DFT results

## Ti2VAu (P4_2/mmc)
GGA-PBEsol results
density of states within about 0.2 eV of the Fermi level: 0.792 states/eV per atom
shear modulus (Hill average): 92.37 GPa
Young's modulus (Hill average): 234.9 GPa
elastic constant C11: 316.9 GPa
elastic constant C12: 91.08 GPa
elastic constant C13: 94.72 GPa

## ScPtCuSn (F-43m), on the lattice of ScPtCuGa
GGA-PBEsol results
density of states within about 0.2 eV of the Fermi level: 0.316 states/eV per atom
mean Fermi velocity: 4.982 10⁵ m/s

## SrRu2Ga5 (Immm), +4.5% shear strain between [010] and [100]
r²SCAN results
density of states within about 0.2 eV of the Fermi level: 0.506 states/eV per atom
energy relative to the unstrained cell: 5.088 meV/atom
shear stress: 1.948 GPa

## O'3-NaNiO2, -0.75% biaxial strain in the (001) plane
LDA results
density of states within about 0.2 eV of the Fermi level: 0.367 states/eV per atom
mean Fermi velocity: 1.461 10⁵ m/s
spin polarisation near the Fermi level: 94.72 %
largest spin moment on one atom: 0.690 μB
energy relative to the unstrained cell: 1.189 meV/atom
mean in-plane stress, positive in tension: -2.475 GPa
experimental value: unstrained NaNiO2 (monoclinic Jahn-Teller distorted layered structure, C2/m): ordered moment = 1 μB (powder, for Ni, neutron diffraction)

## Nb7Mo (P4/mmm), +0.75% biaxial strain in the (110) plane
r²SCAN results
density of states within about 0.2 eV of the Fermi level: 1.270 states/eV per atom
energy relative to the unstrained cell: 1.213 meV/atom
mean in-plane stress, positive in tension: 1.107 GPa

## CsCl-type ScAs (Pm-3m)
mBEEF results
density of states within about 0.2 eV of the Fermi level: 0.563 states/eV per atom

## Ta3MnIr4 (Cmmm)
GGA-PBEsol results
density of states within about 0.2 eV of the Fermi level: 0.576 states/eV per atom
spin polarisation near the Fermi level: 2.52 %
largest spin moment on one atom: 1.462 μB

## NiSi (C2/m), on the lattice of NiGe
BEEF-vdW results
density of states within about 0.2 eV of the Fermi level: 0.422 states/eV per atom

## HfZrCN (P4mm)
OFR2 results
density of states within about 0.2 eV of the Fermi level: 0.206 states/eV per atom

## Cd3GeTe4 (Pm-3m)
GGA-PBEsol results
density of states within about 0.2 eV of the Fermi level: 0.347 states/eV per atom
shear modulus (Hill average): 25.92 GPa
Young's modulus (Hill average): 67.52 GPa
elastic constant C11: 109.4 GPa
elastic constant C12: 30.67 GPa
elastic constant C44: 19.48 GPa

## TaV2C2 (R-3m), -0.8% biaxial strain in the (11-20) plane
BEEF-vdW results
density of states within about 0.2 eV of the Fermi level: 0.523 states/eV per atom

## VSn2S2Se4 (C2/m)
r2SCAN+rVV10 results
density of states within about 0.2 eV of the Fermi level: 0.310 states/eV per atom
spin polarisation near the Fermi level: 86.70 %
largest spin moment on one atom: 1.323 μB